Simulation summary

With PBEsol, we obtain for CoPt (Pm-3m, cubic) an energy of formation of 0.12 eV per atom. Experiment gives CoPt (P4/mmm) a formation enthalpy of -25 kJ/mol (thermochemical compilation).

With EAM (force field), we obtain for AgAl2Cu (P4mm, tetragonal) (ε_[100] = -1.5%, uniaxial) an energy relative to the unstrained cell of 1.117 meV/atom and a uniaxial stress, positive in tension of -1.563 GPa.

With PBEsol, we obtain for C5Ge3Si7Sn (Pm, monoclinic) a shortest distance from Ge to its first shell of neighbours of 2.273 Å and a longest distance from Ge to its first shell of neighbours of 2.618 Å.

Calculations on BrCsKNO8 (I-4m2, tetragonal) with PBE yield a calculated band gap of 0.00 eV.

Calculations on a two-dimensional (2D) nanosheet of ordered Zr0.5Ti0.5SnS4 (strained +3% along both in-plane axes) with PBE yield an electron affinity of 6.33 eV.

With PBEsol, we obtain for defect chalcopyrite Ga2S4Zn (I-4, tetragonal) a mean electron mass of 0.21 electron masses.

With vdW-DF-cx, we obtain for CsAlO2 (Fd-3m) a calculated smallest direct gap of 4.275 eV.

Calculations on NaNbO3 (R3m) with r2SCAN yield a volume of 12.5 Å³ per atom. In experiments on NaNbO3 (Pbcm), the volume is 11.88 Å³/atom (diffraction).

With PET-OMat-S (machine-learned potential), we obtain for O6RuSr2Ti (P4/mmm, tetragonal) (ε_biax = +1.2% in the (100) plane) an energy relative to the unstrained cell of 3.323 meV/atom and a mean in-plane stress, positive in tension of 3.528 GPa.

With LDA, we obtain for Zn2SeTe (P3m1) an energy of formation of -0.50 eV per atom.

Calculations on CdF6NiRb (Imma, orthorhombic) with PBE+U yield a largest spin moment on one atom of 1.050 μB.

With PBEsol, we obtain for Co2Pd (Cmcm, orthorhombic) (nonmagnetic calculation) a volume of 11.8 Å³ per atom.

With PET-MAD-S 1.6 (machine-learned potential), we obtain for BaSrGa8 (C2/m) a volume of 21.6 Å³ per atom.

Calculations on ordered BeZnS1.5Se0.5 (P3m1, trigonal) with PBE (remark: without LO-TO splitting) yield a top optical phonon of 590 cm⁻¹.

Calculations on FePt (Pm-3m, cubic) with EAM (force field) (remark: not the ground state) yield a volume of 12.3 Å³ per atom. Experimentally, FePt (P4/mmm) has a volume of 13.70 Å³/atom (diffraction).

With LDA, we obtain for Ta2O5 (Cmmm) (started as P2/m) a lowest optical phonon at the zone centre (negative if imaginary) of 23.74 cm⁻¹ and a mean electronic relative permittivity of 5.511. In the lab, Ta2O5 (phase not stated) shows an electronic permittivity of 4.84 (refractive index squared).